## cubic MoCaSr2O6 (space group Fm-3m), at 1.5 GPa
PET-OMat-S (machine-learned potential) results
remark: without LO-TO splitting
highest zone-center phonon: 816 cm⁻¹

## trigonal Al2GaPAs2 (space group P3m1), -1% uniaxial strain along [0001]
DFT (PBEsol) results
remark: without LO-TO splitting
highest zone-center phonon: 426 cm⁻¹

## tetragonal ordered Cd0.5Hg0.5S (space group P-4m2)
MACE-MPA-0 (machine-learned potential) results
remark: without LO-TO splitting
highest zone-center phonon: 255 cm⁻¹

## rhombohedral AlAuTe2 (space group R-3m)
DFT (PBE) results
remark: without LO-TO splitting
highest zone-center phonon: 238 cm⁻¹

## CuAu-ordered GaP0.5As0.5, -3% biaxial strain in the (001) plane, other dimensions held
SevenNet-0 (machine-learned potential) results
remark: without LO-TO splitting
highest zone-center phonon: 336 cm⁻¹

## orthorhombic Ta2NbTi2C5 (space group Imm2)
PET-OMAD-S (machine-learned potential) results
remark: without LO-TO splitting
highest zone-center phonon: 658 cm⁻¹

## zinc-blende Si0.5Ge0.5, +0.75% biaxial strain in the (001) plane
GFN1-xTB (tight binding) results
remark: without LO-TO splitting
highest zone-center phonon: 328 cm⁻¹
observed: Si0.5Ge0.5 (diamond-type random alloy, Fd-3m): highest zone-centre phonon = 490 cm⁻¹ (film, 300 K, Raman scattering)

## cubic Ag2O (space group Pn-3m)
DFT-LDA results
remark: without LO-TO splitting
highest zone-center phonon: 597 cm⁻¹
observed: highest zone-centre phonon = 540 cm⁻¹ (powder, 300 K, far-infrared absorption)

## Cs2ClBr (space group R-3m)
DFT (PBE) results
remark: without LO-TO splitting
highest zone-center phonon: 109 cm⁻¹

## α-Zr (space group P63/mmc)
MACE-MPA-0 (machine-learned potential) results
remark: without LO-TO splitting
highest zone-center phonon: 108 cm⁻¹

## rhombohedral InNaSe2 (space group R-3m)
PET-OMat-S+D3(BJ) (machine-learned potential) results
remark: without LO-TO splitting
highest zone-center phonon: 205 cm⁻¹

## orthorhombic Mo3NbSe8 (space group Pmm2)
GFN1-xTB (tight binding) results
remark: doubtful: it relaxed to a cell whose proportions differ from the given one's by over 8%; without LO-TO splitting
highest zone-center phonon: 290 cm⁻¹

## tetragonal TiHfCN (space group P4/mmm)
DFT (PBEsol) results
remark: without LO-TO splitting
highest zone-center phonon: 649 cm⁻¹

## GeSiO4 (space group Cmmm), -2% uniaxial strain along [001]
PET-OMat-S (machine-learned potential) results
remark: without LO-TO splitting
highest zone-center phonon: 847 cm⁻¹

## Sn4Ge9Si3 (space group P3m1)
DFT (PBEsol) results
remark: without LO-TO splitting
highest zone-center phonon: 374 cm⁻¹

## cubic ReMoSr2O6 (space group Fm-3m)
MACE-MPA-0 (machine-learned potential) results
remark: without LO-TO splitting
highest zone-center phonon: 785 cm⁻¹

## tetragonal Ta2HfO6 (space group I4/mmm)
MACE-MPA-0 (machine-learned potential) results
remark: without LO-TO splitting
highest zone-center phonon: 566 cm⁻¹

## orthorhombic ordered PdGe0.5Si0.5 (space group Pmn21)
PET-OMat-S (machine-learned potential) results
remark: without LO-TO splitting
highest zone-center phonon: 348 cm⁻¹

## Hg3S2Se (space group P-3m1)
DFT-LDA results
remark: without LO-TO splitting
highest zone-center phonon: 217 cm⁻¹

## rhombohedral AlCuSSe (space group R3m), -2.25% biaxial strain in the (11-20) plane
DFT (PBE) results
remark: without LO-TO splitting
highest zone-center phonon: 511 cm⁻¹

## ScIn2GaO6 (space group R3)
r2SCAN+D3(BJ) results
remark: without LO-TO splitting
highest zone-center phonon: 645 cm⁻¹

## Bi2SSeTe, two-dimensional crystal, +1.5% biaxial strain in its plane
DFT (PBEsol) results
remark: without LO-TO splitting
highest zone-center phonon: 219 cm⁻¹

## tetragonal Ni2CoRuSi8 (space group P4/mmm)
PET-OMat-S (machine-learned potential) results
remark: without LO-TO splitting
highest zone-center phonon: 409 cm⁻¹

## monoclinic PdSeS (space group P21/c), -0.5% uniaxial strain along [001]
rVV10 results
remark: without LO-TO splitting
highest zone-center phonon: 400 cm⁻¹